DFT results

Crystal; Space group; System; Functional; Result; experiment
Nb3Hf5; No. 59; -; r2SCAN; magnetic moment 0.00 μB/atom; -
Mn2MgTe3; No. 139; -; r²SCAN+rVV10; E_form -0.60 eV/atom; -
CdNaAs; No. 129; type: half-Heusler; the RPA on a second structure type (on r²SCAN's orbitals); RPA relative energy of the half-Heusler phase 29 meV/atom; -
ScCoCu2O5; No. 2; -; r²SCAN+U; volume 11.0 Å^3/atom; -
Ga2TiS5; P21/c; -; r²SCAN+rVV10; volume 21.6 Å^3/atom; -
Ni2SrC2; No. 55; -; r2SCAN; magnetic moment 0.00 μB/atom; -
Cu3Ag2O6; No. 12; double counting: following, bands: r2scan, kelvin: 600; r²SCAN+DMFT at 600 K, paramagnetic; "calculated paramagnetic-phase band gap from dynamical mean-field theory 0.0 eV; ratio of the DMFT effective mass to the band mass 1.12; DMFT electronic specific heat coefficient per formula unit 13.2 mJ/(mol K²); maximum persistent local magnetic moment along one axis in the paramagnetic state (DMFT) 0.11 μB; largest instantaneous local magnetic moment along one axis from DMFT 0.86 μB"; -
lithium borocarbide; No. 194; -; r2SCAN; magnetic moment 0.00 μB/atom; -
Co2FeB; No. 62; (210) surface; r2SCAN; γ_surf 2.74 J m-2; -
AuPaTh2As2; No. 164; (01-11) surface; r²SCAN+rVV10; γ_surf 1.34 J m-2; -
Tl2Ge2S5; C2/c; (11-1) surface; r2SCAN; γ_surf 0.15 J m-2; -
SnHf2O2; No. 139; (105) surface; r2SCAN; γ_surf 1.17 J m-2; -
TaSr3O5; No. 146; -; r2SCAN; "highest magnetic moment on any atom 0.15 μB; magnetic polarization J 0.00 T; E(lowest non-FM order) − E(FM) -3 meV per magnetic atom"; -
SrO2; C2; -; r2SCAN; volume 15.3 Å^3/atom; SrO2 (I4/mmm): volume 13.76 Å³/atom (diffraction)
AsS2; No. 4; -; diffusion Monte Carlo on cohesion (with LDA's fixed nodes); DMC cohesive energy 2.97 eV/atom; -
Bi4Sn2GaAg; No. 8; -; r²SCAN+rVV10; E_form 0.02 eV/atom; -